{"formula": "monoclinic ordered Ga₀.₇₅Al₀.₂₅N", "sg": "Pm", "case": "Pb_Al center, on 1 of 4 sublattice sites", "xc": "DFT-PBEsol", "total spin magnetic moment of the cell [μ_B]": 0.925, "max. atomic spin moment m_s [μ_B]": 0.140}
{"formula": "(10-10) wurtzite BeO surface", "case": "9.3 Å thick film", "xc": "DFT (LDA)", "remark": "doubtful: it includes the strain energy of another functional's geometry", "surface formation energy [J/m²]": 2.08}
{"formula": "tetragonal Hf₂TiC₃", "sg": "I4/mmm", "case": "neutral Hᵢ center, 30-atom supercell", "xc": "DFT (r2SCAN)", "mean density of states in a window of roughly ±0.4 eV centred on E_F [states/eV per atom]": 0.141}
{"formula": "CrSiTe₃", "case": "neutral Si_Cr center in a sheet, 30-atom supercell", "xc": "LDA+U", "remark": "doubtful: the moment doesn't fit the electron count, so bands are partly filled on this k-mesh", "total spin magnetic moment of the cell [μ_B]": 15.5, "max. atomic spin moment m_s [μ_B]": 3.562}
{"formula": "(100) tetragonal ZrO₂ surface", "sg": "P4₂/nmc", "case": "7.2 Å thick film", "xc": "DFT-PBE", "E_vac − E_CBM [eV]": 2.48, "measured": "ZrO2 (phase not stated): electron affinity = 2.5 eV"}
{"formula": "Au", "case": "(311)-oriented film, approx. thickness 9 Å, Pt instead of the outermost Au", "xc": "DFT-PBEsol", "WF [eV]": 5.50}
{"formula": "cubic LaB₆", "sg": "Pm-3m", "case": "Hf_La center, on 1 of 4 sublattice sites", "xc": "AM05", "remark": "doubtful: it includes the strain energy of another functional's geometry", "substitution energy [eV]": 4.07}
{"formula": "trigonal ordered ZnSe₀.₅Te₀.₅", "sg": "P3m1", "case": "P_Se center (site 2 of 3), on 1 of 9 sublattice sites", "xc": "DFT (LDA)", "substitution energy [eV]": 1.53}
{"formula": "tetragonal WTiO₄", "sg": "I-4m2", "xc": "DFT-PBE", "mean density of states in a window of roughly ±0.2 eV centred on E_F [states/eV per atom]": 0.339, "Hill shear modulus [GPa]": 92.92, "Hill-averaged Young's modulus [GPa]": 237.1, "second-order elastic constant C11 [GPa]": 511.5, "second-order elastic constant C12 [GPa]": 175.5, "second-order elastic constant C13 [GPa]": 44.51}
{"formula": "hexagonal WS₂", "sg": "P6₃/mmc", "case": "isolated sheet, 2-layer stack", "xc": "optB88-vdW", "E_vac − E_CBM [eV]": 4.14, "measured": "WS2 (R3m): electron affinity = 3.62 eV (film, 1 layer, inverse photoemission with UPS)"}
{"formula": "alpha-PbO₂", "case": "neutral Hᵢ center, 24-atom simulation cell, Pb-rich chemical potentials", "xc": "DFT (r2SCAN)", "E_form [eV]": -1.28}
{"formula": "hexagonal TaP", "sg": "P-6m2", "case": "Te_P center, 25% Te doping, -1.2% biaxial strain in the (0001) plane", "xc": "DFT (r2SCAN)", "mean density of states in a window of roughly ±0.4 eV centred on E_F [states/eV per atom]": 0.320}
{"formula": "Ni3Cd2Sn2", "sg": "C2/m", "case": "(001) surface, 9.8 Å film", "xc": "DFT-PBE", "surface formation energy [J/m²]": 0.79}
{"formula": "monoclinic Sn₃S₄Se₂", "sg": "Cm", "case": "isolated sheet, 2-layer stack", "xc": "DFT (LDA)", "theoretical lowest direct bandgap [eV]": 0.806}
{"formula": "cubic ordered KI₀.₇₅Cl₀.₂₅", "sg": "Im-3m", "xc": "PBE+D3", "hole effective mass (harmonic mean over directions) [m_0]": 0.755}
{"formula": "(010) orthorhombic In₃P₂As surface", "sg": "Imm2", "case": "18.9 Å thick film", "xc": "DFT (r2SCAN)", "ionization energy [eV]": 5.24}
{"formula": "trigonal ZrPtSSe₃", "sg": "P3m1", "case": "N_S center, on 1 of 4 sublattice sites", "xc": "LAK", "mean density of states in a window of roughly ±0.4 eV centred on E_F [states/eV per atom]": 0.171}
{"formula": "(100) tetragonal ordered SrHf₀.₅Ti₀.₅O₃ surface", "sg": "I4/m", "case": "5.6 Å thick film", "xc": "LDA+U", "E_vac − E_CBM [eV]": 1.43}
{"formula": "WSi₂", "case": "(001)-oriented film, approx. thickness 8 Å, As instead of the outermost Si", "xc": "DFT (r2SCAN)", "mean density of states in a window of roughly ±0.2 eV centred on E_F [states/eV per atom]": 0.666}
{"formula": "2H-SiC", "xc": "DFT-PBEsol", "theoretical energy gap [eV]": 2.12, "measured": "band gap = 3.3 eV (2H)"}
{"formula": "Hf3TiN4", "sg": "P-1", "case": "Zr substituting for Hf (site 2 of 2), under +1.5% of biaxial strain in the (010) plane ({110} on the underlying cubic axes), 1 in 12", "xc": "DFT-PBE", "unit-cell parameter a [Å]": 3.149, "lattice parameter b [Å]": 5.555, "c-axis lattice parameter [Å]": 5.588, "average distance from the dopant site to its 6 nearest neighbors [Å]": 2.287, "lattice volume change on a per-atom basis [%]": 0.135}
{"formula": "hexagonal MoSeTe", "sg": "P6₃mc", "case": "isolated sheet, 3-layer stack", "xc": "DFT (LDA)", "remark": "doubtful", "E_vac − E_CBM [eV]": 5.59}
{"formula": "ZnAl2", "sg": "Immm", "case": "Ge substituting for Al, 1 in 18", "xc": "DFT (LDA)", "mean density of states in a window of roughly ±0.4 eV centred on E_F [states/eV per atom]": 0.337}
{"formula": "MgCd5O6", "sg": "P3m1", "xc": "DFT-PBE", "V/N [Å3/atom]": 16.1}
{"formula": "HfNBr", "case": "neutral V_Br center in a sheet, 24-atom supercell", "xc": "DFT-PBEsol", "remark": "doubtful", "WF [eV]": 4.06}
{"formula": "orthorhombic Zr₂CSi", "sg": "Pmc2₁", "case": "neutral Hᵢ center, 32 atoms per supercell, pure elements as reference", "xc": "SevenNet-l3i5 (machine-learned potential)", "E_form [eV]": -0.08}
{"formula": "tetragonal ScSi₂TaO₈", "sg": "I-4m2", "xc": "DFT-PBE", "formation energy [eV atom⁻¹]": -2.95}
{"formula": "K5Cl4Br", "sg": "R-3m", "case": "(11-20) surface, 9.1 Å film", "xc": "DFT-PBEsol", "E_vac − E_CBM [eV]": 1.64}
{"formula": "graphite (C)", "sg": "P6₃/mmc", "xc": "DFT (LDA)", "V/N [Å3/atom]": 8.6, "measured": "volume = 8.82 Å³/atom (diffraction)"}
{"formula": "Zn5S4Se", "sg": "Cm", "case": "(010) surface, 5.7 Å film", "xc": "DFT-PBEsol", "E_vac − E_CBM [eV]": 3.70}
{"formula": "HfWO4", "sg": "P4/mmm", "xc": "DFT-PBEsol", "V/N [Å3/atom]": 10.1}
{"formula": "CaCdF4", "sg": "C2/m", "case": "(100) surface, 12.5 Å film", "xc": "PBEsol+D3", "ionization energy [eV]": 7.85}